InAsF6 in R-3, (11-20) surface, 11.4 Å film
functional: HISS+SOC
theoretical direct band gap: 5.324 eV

monoclinic bismuth selenoiodide in P21/m, 2D slab, 1L
functional: TASK
theoretical direct band gap: 2.897 eV
expt.: BiSeI (Pnma): smallest direct gap 1.39 eV (film, room-temperature photoluminescence peak)

rhombohedral bismuth telluride in R3m
functional: evGW0@r2SCAN
theoretical direct band gap: 0.722 eV
expt.: Bi2Te3 (R-3m): smallest direct gap 0.18 eV

SnGeSe4 in P-42c, (101) surface, 5.0 Å film
functional: DFT-PBEsol
theoretical direct band gap: 1.530 eV

In2Al3P2As3 in C2, (100) surface, 13.6 Å film
functional: hybrid DFT (HSE06)
theoretical direct band gap: 1.891 eV

monoclinic ScSeS in C2/m, (001) surface plane, 5.0 Å slab
functional: DFT-PBEsol
theoretical direct band gap: 1.136 eV

Rb3Na2AuSb2 in R-3m
functional: hybrid DFT (HSE06)
theoretical direct band gap: 1.795 eV
reciprocal of the direction-averaged inverse hole effective mass: 0.509 m₀

CsPbAs in R3m, (010) surface, 10.9 Å film
functional: SG4
theoretical direct band gap: 0.703 eV

hexagonal BiSF in P63mc, (11-20) surface plane, 6.0 Å slab
functional: DFT (r2SCAN)
theoretical direct band gap: 2.594 eV

gallium fluoride, slab model of the (10-10) surface, thickness ~7 Å, H replacing the outermost F atoms
functional: hybrid DFT (HSE06)
theoretical direct band gap: 7.105 eV

rhombohedral In4GaAs3Sb2 in R3m, (11-20) surface plane, 4.4 Å slab
functional: DFT (LDA)
theoretical direct band gap: 1.529 eV

triclinic AlIn2Se3 in P1
functional: vdW-DF-C09
theoretical direct band gap: 0.998 eV

BeZn3Se4 in R3m, (11-20) surface, 7.8 Å film
functional: DFT (r2SCAN)
theoretical direct band gap: 2.758 eV

M-yttrium tantalate in C2/c, (110) surface plane, 14.2 Å slab
functional: OFR2
theoretical direct band gap: 4.026 eV
expt.: bulk YTaO4 (C2/c): band gap 5.0 eV (transmittance)

orthorhombic HgZnTe2 in Pmn21, (100) surface plane, 6.6 Å slab
functional: hybrid DFT (HSE06)
theoretical direct band gap: 1.918 eV

wurtzite-derived beryllium silicon nitride, (100) surface plane, 5.0 Å slab
functional: DFT (r2SCAN)
theoretical direct band gap: 3.426 eV